Calculations on SnSi (F-43m) with GFN1-xTB (tight binding) (remark: without LO-TO splitting) yield a highest-frequency Γ mode without LO–TO splitting of 359 1/cm.
With GFN1-xTB (tight binding), we obtain for As1 B8 N6 P1 (No. 25) (remark: without LO-TO splitting) a highest-frequency Γ mode without LO–TO splitting of 1636 1/cm.
Calculations on the barium strontium zirconium oxide BaSrZr₂O₆ (No. 160) with MACE-MPA-0+D3(BJ) (machine-learned potential) (remark: without LO-TO splitting) yield a highest-frequency Γ mode without LO–TO splitting of 799 1/cm.
Calculations on the magnesium cadmium zinc oxide MgCd₂ZnO₄ (No. 6) with DFT-PBEsol (remark: without LO-TO splitting) yield a highest-frequency Γ mode without LO–TO splitting of 552 1/cm.
Calculations on CaF2-type CoSi₂ (-1% biaxial strain in the (001) plane) with PET-OMat-S (machine-learned potential) (remark: without LO-TO splitting) yield a highest-frequency Γ mode without LO–TO splitting of 346 1/cm.
Measurements on Ge (Fd-3m) find a highest zone-centre phonon of 301 cm⁻¹ (Raman spectroscopy). With DFT-PBEsol, we obtain for β-tin Ge (remark: without LO-TO splitting) a highest-frequency Γ mode without LO–TO splitting of 176 1/cm.
Experimentally, unstrained CsI (Pm-3m) has a highest zone-centre phonon of 63.71 cm⁻¹ (measured phonon dispersion). With DFT-r2SCAN, we obtain for the cesium iodide CsI (No. 225) (+3% biaxial strain in the (001) plane) (remark: without LO-TO splitting) a highest-frequency Γ mode without LO–TO splitting of 67 1/cm.
With SevenNet-0 (machine-learned potential), we obtain for Cu5Pt3 (P-6m2) (remark: without LO-TO splitting) a highest-frequency Γ mode without LO–TO splitting of 257 1/cm.
With DFT-PBEsol, we obtain for the barium tin titanium oxide BaSnTi₂O₆ (No. 25) (remark: without LO-TO splitting) a highest-frequency Γ mode without LO–TO splitting of 698 1/cm.
Calculations on ZnSnO2 (I4mm) with PBE+D3(BJ) (remark: without LO-TO splitting) yield a highest-frequency Γ mode without LO–TO splitting of 523 1/cm.
Calculations on ordered Cd₀.₂₅Hg₀.₇₅Se (No. 215) (-0.5% biaxial strain in the (001) plane) with Stillinger-Weber (force field) (remark: without LO-TO splitting) yield a highest-frequency Γ mode without LO–TO splitting of 234 1/cm.
With PET-MAD-S 1.6 (machine-learned potential), we obtain for Pb2SSe (P2/m) (+1% biaxial strain in the (010) plane) (remark: without LO-TO splitting) a highest-frequency Γ mode without LO–TO splitting of 200 1/cm.
Experiment gives unstrained ZnCr2O4 (cubic spinel, Fd-3m) a highest zone-centre phonon of 688 cm⁻¹ (single crystal, 300 K, Raman scattering). Calculations on spinel ZnCr₂O₄ (+1.2% biaxial strain in the (001) plane) with DFT-PBEsol (remark: not the ground state; without LO-TO splitting) yield a highest-frequency Γ mode without LO–TO splitting of 649 1/cm.
Experiment gives LiO (P63/mmc) a highest zone-centre phonon of 790 cm⁻¹ (powder, Raman). Calculations on LiO (P42/mmc) with MACE-MPA-0 (machine-learned potential) (remark: without LO-TO splitting) yield a highest-frequency Γ mode without LO–TO splitting of 620 1/cm.
Calculations on CsCl-type LiHg (No. 221) (-1.5% uniaxial strain along [110]) with PET-OMat-S (machine-learned potential) (remark: without LO-TO splitting) yield a highest-frequency Γ mode without LO–TO splitting of 258 1/cm.
With PET-MAD-S 1.6 (machine-learned potential), we obtain for the Lu-Au-Cd compound Lu₆AuCd (No. 200) (remark: without LO-TO splitting) a highest-frequency Γ mode without LO–TO splitting of 167 1/cm.
Calculations on rock salt HfN (at 8 GPa) with DFT-PBEsol (remark: without LO-TO splitting) yield a highest-frequency Γ mode without LO–TO splitting of 536 1/cm.
With PET-OMat-S (machine-learned potential), we obtain for Ge2 S3 Sn1 (No. 71) (remark: without LO-TO splitting) a highest-frequency Γ mode without LO–TO splitting of 201 1/cm.
With PET-OMat-S (machine-learned potential), we obtain for C2 Hf1 Si1 (No. 186) (on the lattice of TiSiC2) (remark: without LO-TO splitting) a highest-frequency Γ mode without LO–TO splitting of 909 1/cm.
Calculations on the Cu-Zn compound Cu₇Zn (No. 10) with PET-OMAD-S (machine-learned potential) (remark: without LO-TO splitting) yield a highest-frequency Γ mode without LO–TO splitting of 251 1/cm.
With SevenNet-l3i5 (machine-learned potential), we obtain for the Ta-Mo compound Ta₃Mo₂ (No. 69) (remark: without LO-TO splitting) a highest-frequency Γ mode without LO–TO splitting of 224 1/cm.
With RPBE, we obtain for the Ru-Ni-Al compound RuNiAl₂ (No. 123) (-0.8% uniaxial strain along [001]) (remark: without LO-TO splitting) a highest-frequency Γ mode without LO–TO splitting of 376 1/cm.
Calculations on As1 Ga1 In1 P1 (No. 160) (+1.5% uniaxial strain along [0001]) with DFT-r2SCAN (remark: without LO-TO splitting) yield a highest-frequency Γ mode without LO–TO splitting of 316 1/cm.
With PET-OMAD-S (machine-learned potential), we obtain for ordered K₀.₅Li₀.₅Te (No. 194) (at 2 GPa) (remark: without LO-TO splitting) a highest-frequency Γ mode without LO–TO splitting of 212 1/cm.